With PET-OMat-S (machine-learned potential), we obtain for trigonal ScGa₂Al₃N₆ (space group P3m1, No. 156) a single-crystal elastic constant C44 of 74.15 GPa, a Voigt-Reuss-Hill Poisson ratio ν_VRH of 0.272, an isotropic aggregate VP of 8.421 km s⁻¹, a vt (polycrystal) of 4.716 km s⁻¹ and a ΘD (elastic) of 689.4 K.
With r²SCAN, we obtain for tetragonal Ag₂CuTi (space group P4/mmm, No. 123) (at 16 GPa) a magnetic moment per atom of 0.53 μB/atom.
With GGA-PBE, we obtain for Pt2GeSi (space group P21/m) (+1% biaxial strain in the (010) plane) a lattice constant a of 5.791 Å, a b of 3.635 Å, a lattice constant c of 6.195 Å, a calculated density of 12.50 g/cm3, a mean nearest-neighbor separation of 2.465 Å and a minimum first-shell distance around Pt of 2.423 Å.
Calculations on tetragonal Sr₂RuNbO₆ (space group P4/mmm, No. 123) (-4.5% biaxial strain in the (001) plane, other dimensions held) with GGA-PBE yield a mean nearest-neighbor separation of 2.077 Å, a minimum first-shell distance around Ru of 1.925 Å and a longest Ru bond length in the first coordination shell of 2.024 Å.
With PBE+U, we obtain for VMn4CdO8 (space group C2) a magnetic moment per atom of 0.00 μB/atom.
With PET-OMat-S (machine-learned potential), we obtain for TaTiSi4 (space group Amm2) a V/N of 14.7 Å^3/atom.
With GGA-PBEsol, we obtain for Al6PAs2Sb3 (space group P3m1) (+2.25% biaxial strain in the (0001) plane) a lowest Γ-point phonon frequency excluding acoustic modes (imaginary reported as negative) of 36.28 cm⁻¹.
Calculations on spinel cadmium thioaluminate (space group Fd3̄m, No. 227) with GGA-PBEsol yield a V/N of 19.2 Å^3/atom. Measurements on CdAl2S4 (I-4) find a volume of 22.82 Å³/atom (diffraction).
Calculations on trigonal ordered Ge₀.₇₅Si₀.₂₅ (space group P3m1, No. 156) (-1% uniaxial strain along [0001]) with GGA-PBEsol yield a lattice constant a of 3.953 Å, a lattice constant c of 6.443 Å, a calculated density of 4.685 g/cm3, a mean nearest-neighbor separation of 2.407 Å, a minimum first-shell distance around Si of 2.396 Å and a longest Si bond length in the first coordination shell of 2.408 Å.
With GGA-PBEsol, we obtain for rhombohedral Ti₃NbN₄ (space group R3̄m, No. 166) (+4.5% biaxial strain in the (0001) plane) a calculated Eg of 0.00 eV.
With GGA-PBE, we obtain for GeO2 (space group Cc) (+1.5% biaxial strain in the (001) plane) a V/N of 17.3 Å^3/atom. Experimentally, unstrained GeO2 (P42/mnm) has a volume of 9.23 Å³/atom (diffraction).
Calculations on a 2D form of ordered As₂Se₁.₅S₁.₅ with PBE0@PBE yield a calculated direct band gap of 3.433 eV.